| crystal | symmetry | system | lab value | functional | minimum direct G0W0 band gap (r2SCAN starting point) [eV] | G₀W₀/r²SCAN gap difference Eg(direct) − Eg(fundamental) [eV] |
|---|---|---|---|---|---|---|
| hexagonal CsCdBr3 | - | - | optical gap = 4.1 eV (experimental value quoted from earlier work) | G0W0@r2SCAN | 5.20 | 0.00 |
| triclinic Cu2ZnGaAlSe5 | #1 | start: r²SCAN | - | G0W0@r2SCAN | 1.38 | 0.00 |